Simulation summary

Crystal  Symmetry  Case  Method  Remark  Result  observed
α-NaHg(001) surface  -  film thickness 10.7 Å  DFT-r2SCAN  -  mean density of states in a window of roughly ±0.2 eV centred on E$_{F}$ 0.382 states/eV per atom  -
Ti$_{2}$SiGe(010) surface  C2/m, #12  film thickness 5.5 Å  DFT-PBEsol  -  mean density of states in a window of roughly ±0.2 eV centred on E$_{F}$ 0.925 states/eV per atom  -
L12 trinickel silicide(111) surface  -  film thickness 4.0 Å  DFT-PBE  -  surface formation energy 1.81 J m⁻²  -
SrIn$_{2}$P$_{2}$  P6$_{3}$/mmc, #194  neutral In-on-Sr antisite, simulation box of 30 atoms  DFT-PBE  -  average outward relaxation of the first-neighbor shell around the defect -0.052 Å; maximum host-atom displacement 0.053 Å  -
Cd2ZnS3  P3m1  -  HSE06+D3(BJ)  -  calculated E$_{gap}$ 2.26 eV  -
Li4NF  I41/a  -  DFT-HSE06  -  calculated maximum gap around the Fermi energy 3.450 eV; calculated HOMO-LUMO gap 3.450 eV  -
TiSe  Pnma  (001) surface, 15.7 Å film  PW91  -  mean density of states in a window of roughly ±0.2 eV centred on E$_{F}$ 0.934 states/eV per atom  -
LiZrNbCu  Pmm2, #25  neutral Zr-on-Li antisite (next to 2 Cu, 2 Li, 6 Nb and 1 Zr), simulation box of 32 atoms  DFT-PBE  -  mean density of states in a window of roughly ±0.4 eV centred on E$_{F}$ 0.869 states/eV per atom  -
fluorite cadmium fluoride  -  -  DFT-r2SCAN  -  volume per atom 13.0 Å³/atom  volume = 13.03 Å³/atom (diffraction)
Pd  Fm-3m  (111) surface, 17.9 Å film  MACE-MPA-0 (machine-learned potential)  -  surface formation energy 1.35 J m⁻²  Pd (fcc, Fm-3m): mean surface energy = 2.1 J/m²
Cd$_{3}$SeTe$_{2}$  P31m, #157  -  DFT-PBE  -  calculated maximum gap around the Fermi energy 0.432 eV; calculated HOMO-LUMO gap 0.432 eV  -
As$_{2}$SeS$_{2}$  Cm, #8  -  PBE+D3(BJ)  -  harmonic mean of the directional hole effective masses 0.273 m_e; max. Γ phonon freq. (computed cell) 327.1 1/cm; excess enthalpy over a mechanical mixture of C2/m As$_{2}$Se$_{3}$ and C2/m As$_{2}$S$_{3}$ 8.491 meV atom⁻¹  -
M'-yttrium tantalate(010) surface  P2/c, #13  film thickness 10.8 Å  DFT-PBEsol  -  ionization energy 7.62 eV  -
dinickel germanide (Ni$_{2}$Ge)  P6$_{3}$/mmc, #194  (10$\bar{1}$0) face, film thickness 14.0 Å  DFT-PBE  -  surface formation energy 1.54 J m⁻²  -
Y$_{3}$Sc$_{4}$N$_{7}$  R3m, #160  Sr-on-Y substitution (site 3 of 3), 1-in-9 replacement  DFT-PBEsol  doubtful: it relaxed to a cell whose proportions differ from the given one's by over 8%  calculated HOMO-LUMO gap 0.000 eV  -
KNaH$_{2}$SeS  Pm, #6  -  DFT-r2SCAN  -  average distance from Se to the nearest atom 1.468 Å  -
α-potassium bifluoride(100) surface  I4/mcm, #140  film thickness 8.4 Å  PBE0@PBE  -  calculated E$_{gap}$ 9.67 eV  -
MgHgI4  P21/m  sheet, 1 layer  HSE06@PBE  -  ionization energy 6.78 eV  -
orthorhombic tridymite (silica)  C222$_{1}$, #20  neutral Si-site vacancy, simulation box of 36 atoms  DFT-PBE  -  average outward relaxation of the first-neighbor shell around the defect -0.162 Å; maximum host-atom displacement 0.868 Å  -
Na3SbSeS3  R3m  Ti substituting for Sb, 1 in 4  DFT-r2SCAN  -  lattice parameter along the a axis 9.992 Å; cell parameter along the c axis 6.552 Å; average distance from the dopant site to its 4 nearest neighbors 2.299 Å; ΔV$_{atom}$/V$_{atom}$ -1.804 %  -
ScInGe$_{2}$O$_{7}$  C2, #5  -  MACE-MPA-0 (machine-learned potential)  doubtful: the cell is unstable against strain in DFT  G$_{Hill}$ 50.06 GPa; VRH Young's modulus 133.6 GPa  -
rock-salt LiCl  Fm-3m  (110) surface, 3.6 Å film  optB88-vdW  -  calculated E$_{gap}$ 5.43 eV  bulk LiCl (rock salt, Fm-3m): band gap = 9.4 eV (mostly low-temperature values)
hexagonal nickel nitride(11$\bar{2}$0) surface  -  film thickness 11.5 Å  DFT-PBE  -  E$_{vac}$ − E$_{F}$ 4.54 eV  -
TiTaSi$_{2}$(100) surface  Immm, #71  film thickness 3.5 Å  DFT-PBE  -  mean density of states in a window of roughly ±0.2 eV centred on E$_{F}$ 0.883 states/eV per atom  -
W$_{3}$MoSi$_{8}$  Cmmm, #65  neutral W-site vacancy (site 2 of 2), relative to the pure elements, supercell of 36 atoms  DFT-r2SCAN  -  E$_{f}$ 3.40 eV  -
β-gallium telluride  -  atomically thin sheet, 1 layer thick  DFT (LDA)  doubtful: it includes the strain energy of another functional's geometry  E$_{f}$ -0.26 eV/atom  -
Ti3CrN4  P4/mmm  -  WC  -  mean density of states in a window of roughly ±0.4 eV centred on E$_{F}$ 0.440 states/eV per atom; spin polarization ratio near the Fermi energy 10.79 %; max. atomic spin moment m$_{s}$ 2.090 Bohr magnetons  -
tantalum pentoxide (Ta$_{2}$O$_{5}$)  Pmmn, #59  (010) face, film thickness 19.7 Å  DFT-PBE  -  electron affinity (EA) 4.54 eV  Ta2O5 (phase not stated): electron affinity = 3.3 eV
VW$_{2}$Si$_{4}$Ge$_{2}$  Cm, #8  -  DFT-r2SCAN  -  volume per atom 13.7 Å³/atom  -
bismuth niobate (BiNbO$_{4}$)  P2/c, #13  Mo-on-Nb substitution, 1-in-4 replacement  DFT-PBE  -  lattice parameter along the a axis 5.287 Å; length of lattice vector b 5.715 Å; cell parameter along the c axis 5.400 Å; average distance from the dopant site to its 6 nearest neighbors 2.007 Å; ΔV$_{atom}$/V$_{atom}$ -0.532 %  -
In$_{2}$SbAs  P$\bar{4}$m2, #115  -  DFT-PBEsol  -  calculated HOMO-LUMO gap 0.000 eV  -
CsOs2O6  I41/amd  Cl substituting for O, 1 in 24  PBE+rVV10L  -  mean density of states in a window of roughly ±0.4 eV centred on E$_{F}$ 0.542 states/eV per atom  -